## Cs2HfCl3Br3 (R3m), at 3 GPa
MACE-MPA-0 (machine-learned potential) results
volume: 30.7 Å^3/atom

## Ru3Si2 (ruthenium silicide) (P-6m2)
r2SCAN meta-GGA results
volume: 14.6 Å^3/atom

## Pb5SeTe4 (R-3m), uniaxial [11-20] strain of -1.5%
MACE-MPA-0 (machine-learned potential) results
volume: 34.1 Å^3/atom

## Sc5InN6 (scandium indium nitride) (Cmmm), +2% (100) biaxial strain
SevenNet-l3i5 (machine-learned potential) results
volume: 12.1 Å^3/atom

## NaGe2 (sodium germanide) (P-3m1)
GGA-PBE results
volume: 24.5 Å^3/atom

## CdBe2Te3 (cadmium beryllium telluride) (C222)
GGA-PBEsol results
volume: 23.3 Å^3/atom

## dicalcium plumbide (Ca2Pb) (Fm-3m)
GGA-PBE results
volume: 38.1 Å^3/atom

## aluminum oxide (Al2O3) (P6_1)
PET-OMAD-S+D3(BJ) (machine-learned potential) results
volume: 11.9 Å^3/atom
experiment: Al2O3 (R-3c): volume 8.50 Å³/atom (diffraction)

## Pd4Se (P-421c), -0.5% biaxial strain in the (001) plane
GGA-PBEsol results
volume: 15.4 Å^3/atom

## monoclinic tungsten(VI) oxide (P2_1/c)
r2SCAN meta-GGA results
volume: 13.5 Å^3/atom
experiment: volume 13.22 Å³/atom (diffraction)

## Sr2HfSnO6 (P4/mmm)
GGA-PBE results
volume: 14.0 Å^3/atom

## RuPd2NiGe2 (P-4m2), +1% biaxial strain in the (001) plane
r2SCAN meta-GGA results
volume: 14.5 Å^3/atom

## intermetallic TaMo (R-3m)
r2SCAN meta-GGA results
volume: 16.7 Å^3/atom

## AlIn2AsSb2 (Imm2), -1.5% (001) biaxial strain
SevenNet-0 (machine-learned potential) results
volume: 31.3 Å^3/atom

## YLuGa2O6 (yttrium lutetium gallium oxide) (I-42m), at a pressure of 10 GPa
PET-MAD-S 1.6 (machine-learned potential) results
volume: 10.3 Å^3/atom

## HfTiN2 (hafnium titanium nitride) (C2/m), +2.4% (001) biaxial strain
r2SCAN meta-GGA results
volume: 11.0 Å^3/atom

## strontium disilicide (SrSi2) (P6/mmm)
r2SCAN meta-GGA results
volume: 22.9 Å^3/atom
experiment: SrSi2 (P4332): volume 23.26 Å³/atom (diffraction)

## W4Se7Te (P3m1)
PBE+D3(BJ) results
volume: 20.4 Å^3/atom

## InGa2As3 (indium gallium arsenide) (I-4m2), +0.8% (001) biaxial strain
GGA-PBEsol results
volume: 24.7 Å^3/atom

## GaAlN2 (gallium aluminum nitride) (P3m1), uniaxial [1-100] strain of -1.5%
LAK results
volume: 11.0 Å^3/atom

## BaCaTi2O6 (barium calcium titanium oxide) (P4/mmm), +2.4% (110) biaxial strain
DFT-LDA results
volume: 12.0 Å^3/atom

## KYAg10 (P6/mmm)
GGA-PBEsol results
volume: 20.2 Å^3/atom

## Ba3SrO4 (barium strontium oxide) (Pm-3m)
rigid-ion Morse (force field) results
volume: 19.9 Å^3/atom

## HfZr3O8 (hafnium zirconium oxide) (P-4m2)
GGA-PBE results
volume: 11.5 Å^3/atom